Simulation summary

| formula | space group | case | method | remark | result | experiment |
|---|---|---|---|---|---|---|
| Pd<sub>7</sub>PtGe<sub>4</sub>Si<sub>4</sub> | Pm | - | PET-OMat-S (machine-learned potential) | - | K<sub>0</sub> 135 GPa | - |
| TaS2 | R-3m | sheet, 3 layers | RPBE | - | WF 5.0 eV | TaS2 (P63/mmc): work function = 5.6 eV |
| tetragonal tungsten silicide | I4/mmm | (001) surface, 3.9 Å film | GGA-PBEsol | - | N(E) within ~0.2 eV of E<sub>F</sub> 1.128 states/eV per atom | - |
| ordered Ga<sub>0.5</sub>Al<sub>0.5</sub>N | Pmn2<sub>1</sub> | (100) surface, 6.3 Å film | GGA-PBEsol | - | electron affinity (EA) 3.6 eV | - |
| Ta<sub>4</sub>InTe<sub>4</sub>Se<sub>4</sub> | F-43m | - | PET-OMat-S (machine-learned potential) | - | average volume per atom 27 Å3/atom | - |
| Nb<sub>2</sub>W<sub>3</sub> intermetallic | C2/m | (110) surface, 12.8 Å film | GGA-PBEsol | - | surface formation energy 3.4 J m-2 | - |
| Pb3Se2Te | C2/m | (010) surface, 13.4 Å film | GGA-PBE | - | ionization potential 4.7 eV | - |
| magnesium selenide MgSe<sub>2</sub> | P6<sub>3</sub>/mmc | - | optB88-vdW | - | N(E) within ~0.4 eV of E<sub>F</sub> 0.163 states/eV per atom | - |
| WMo2C3 | P-6m2 | - | DFT-LDA | - | lattice parameter a 2.879 Å; cell parameter along the c axis 8.398 Å; ρ 11.34 g/cc; mean nearest-neighbour distance 2.172 Å; minimum interatomic distance 2.170 Å | - |
| CrI<sub>2</sub>Cl | - | 2D sheet | r²SCAN | - | net magnetization 0.8 μ_B/atom | - |
| AgP<sub>2</sub>BiSe<sub>6</sub> | P2<sub>1</sub> | - | PET-OMat-S (machine-learned potential) | - | average volume per atom 29 Å3/atom | AgP2BiSe6 (R-3): volume = 25.30 Å³/atom (293 K, diffraction) |
| MgIn<sub>2</sub>Se<sub>4</sub> (magnesium indium selenide) | R-3m | 2D sheet, 2 layers | PBEsol+D3 | - | m<sub>e</sub>* 0.11 mₑ | - |
| cassiterite (tin(IV) oxide) | - | (100) surface, 9.5 Å film | GGA-PBEsol | - | electron affinity (EA) 6.5 eV | SnO2 (P42/mnm): electron affinity = 4.8 eV |
| GaN (gallium mononitride) | - | (10-10) thin film, about 11 Å thick, with In for the outermost Ga | HSE06@PBE | - | calculated E<sub>g</sub> (direct) 1.385 eV | - |
| ordered Si<sub>0.5</sub>Ge<sub>2.5</sub>N<sub>4</sub> | Pm | - | SevenNet-l3i5 (machine-learned potential) | - | E<sub>form</sub> -0.3 eV/atom | - |
| BiSi<sub>2</sub>TaO<sub>8</sub> | I-4m2 | - | DFT-LDA | - | ε<sub>∞</sub> (isotropic average) 4.850 | - |
| CoPt2NiSi2 | R3m | (11-20) surface, 3.8 Å film | PET-OMat-S (machine-learned potential) | - | surface formation energy 1.7 J m-2 | - |
| ordered PbTe<sub>0.5</sub>S<sub>0.5</sub> | P4/mmm | - | GGA-PBE | - | K<sub>0</sub> 44 GPa | - |
| indium gallium sulfide InGaS<sub>3</sub> | R3c | (11-20) surface, 9.5 Å film | PBEsol+D3 | doubtful: it includes the strain energy of another functional's geometry | surface formation energy 0.8 J m-2 | - |
| titanium zirconium niobium nitride TiZrNbN<sub>3</sub> | Fmm2 | - | PET-MAD-S 1.6 (machine-learned potential) | - | average volume per atom 11 Å3/atom | - |
| ordered LuSe<sub>0.5</sub>S<sub>0.5</sub> | P4/mmm | - | WC | doubtful: it includes the strain energy of another functional's geometry | excess enthalpy over a mechanical mixture of Fm-3m LuS and Fm-3m LuSe 29.05 meV per atom | - |
| TiO<sub>2</sub> (titanium(IV) oxide) | P6<sub>2</sub>22 | (10-11) surface, 3.9 Å film | LAK | doubtful: it includes the strain energy of another functional's geometry | surface formation energy 0.6 J m-2 | TiO2 (rutile, P42/mnm): mean surface energy = 2.2 J/m² (surface enthalpy) |
| CaCd<sub>2</sub>C<sub>3</sub>N<sub>6</sub> | C2/m | (010) surface, 5.3 Å film | PBE0@PBE | - | ionization potential 6.4 eV | - |
| NaCrSSe | R3m | neutral Na vacancy defect (VNa), 28-atom cell | GGA-PBE | - | calculated largest spacing between adjacent energy levels near the Fermi level 0.880 eV; calculated E<sub>LUMO</sub> − E<sub>HOMO</sub> 0.000 eV | - |
| CuPt-type In<sub>0.5</sub>Ga<sub>0.5</sub>As | - | (11-20) surface, 8.3 Å film | r²SCAN | - | calculated band gap 1.4 eV | In0.5Ga0.5As (alloy): band gap = 0.8 eV (polycrystal, 100 K, direct, n = 5e16 to 2.5e18 cm-3, photoconductivity) |
| copper titanium sulfide CuTi<sub>2</sub>S<sub>4</sub> | I4<sub>1</sub>/amd | In substitutional on Cu (InCu), 1 in 4 | GFN1-xTB (tight binding) | - | N(E) within ~0.4 eV of E<sub>F</sub> 1.140 states/eV per atom | - |
| Cu<sub>3</sub>Pt intermetallic | Pm-3m | (111) surface, 4.3 Å film | PW91 | doubtful: it includes the strain energy of another functional's geometry | surface formation energy 1.4 J m-2 | - |
| B2 caesium iodide | - | neutral I vacancy defect (VI), 32-atom cell | HSE | doubtful | total spin moment m<sub>s</sub> of the cell 1 μ_B | - |
| IrCuAl<sub>2</sub> intermetallic | P4/mmm | (110) surface, 12.6 Å film | LDA (VWN) | doubtful: it includes the strain energy of another functional's geometry | surface formation energy 1.7 J m-2 | - |
| copper zinc oxide CuZnO<sub>2</sub> | Pmma | (110) surface, 5.9 Å film | GGA-PBEsol | - | WF 5.0 eV | - |
| GaAl<sub>2</sub>PAs<sub>2</sub> | P3m1 | (11-20) surface, 4.0 Å film | GGA-PBEsol | - | surface formation energy 0.7 J m-2 | - |
| 1T-hafnium(IV) sulfide | - | 2D sheet, 3 layers | r²SCAN | - | ionization potential 6.7 eV | - |